First-principles data

We ran GGA-PBEsol on SnGe2C (R3m) and found that its E_f is 0.5 eV atom⁻¹. We ran GGA-PBEsol on SrRuO3 (Cmcm) and found that its E_f is -1.8 eV atom⁻¹. When TiCu (No. 187) is calculated with GGA-PBEsol, the E_f is 0.1 eV atom⁻¹. In the lab, TiCu (P4/nmm) shows a formation enthalpy of -22.2 kJ/mol (powder, calorimetry). When Al2SnO5 (No. 63) is calculated with GGA-PBEsol, the E_f is -2.5 eV atom⁻¹.